Crystal, Symmetry, Theory, Result, measured
monoclinic Ca3Ga2Ni4, C2/m, DFT-r2SCAN, nearest neighbours (Ni–Ga) 2.37 Å; nearest neighbours (Ca–Ni) 2.84 Å, -
orthorhombic AlCu2Zn, Pmm2, DFT-r2SCAN, mean interband ε2 from 800 to 2500 nm 22, -
BaB6, Pm-3m, DFT-r2SCAN, elastic constant (C11) 397 GPa; elastic constant (C12) 26.1 GPa; elastic constant (C44) 115 GPa, -
tetragonal Br7Ca2Cs3, I4/mmm, DFT-HSE06, computed least direct gap 5.82 eV; computed band gap with spin-orbit coupling 5.56 eV, -
triclinic C6H12CoN8O8, P-1, r²SCAN+rVV10, volume 9.9 Å³/atom, "volume 10.49 Å³/atom (123 K, diffraction)"
monoclinic AuS2TeY4, P2/m, DFT-r2SCAN, colour CIELAB (L*) 70; colour CIELAB (a*) 4; colour CIELAB (b*) 14; colour CIELAB (C*) 14, -
tetragonal Au4Pd2Pu, I4/mmm, DFT-r2SCAN, field gradient Vzz (Pd) -3.55 ×10²¹ V/m²; field gradient's asymmetry (Pd) 0.00; quadrupole coupling size (Pd) 56.6 MHz; highest NQR line (Pd) 17.0 MHz, -
MgPo(BO3)2, R-3, DFT-r2SCAN, energy above hull 4 meV/atom; cohesive energy 5.59 eV/atom; density 5.50 g/cm³; formation energy with spin-orbit coupling -2.183 eV/atom, -